First-principles data

When L12-ordered Fe3Pt is calculated with AM05, the volume is 12.4 Å³/atom. Experimentally, Fe3Pt (Pm-3m) has a volume of 14.49 Å³/atom (diffraction).
When MnGeO3 in C2/c (spins alternating (001) planes) is calculated with DFT-r2SCAN, the D_calc is 4.925 g/cc and the ⟨d_NN⟩ is 1.820 angstrom. As measured, MnGeO3 (orthopyroxene, Pbca) has a density of 4.777 g/cm³ (calculated from lattice constants, X-ray diffraction).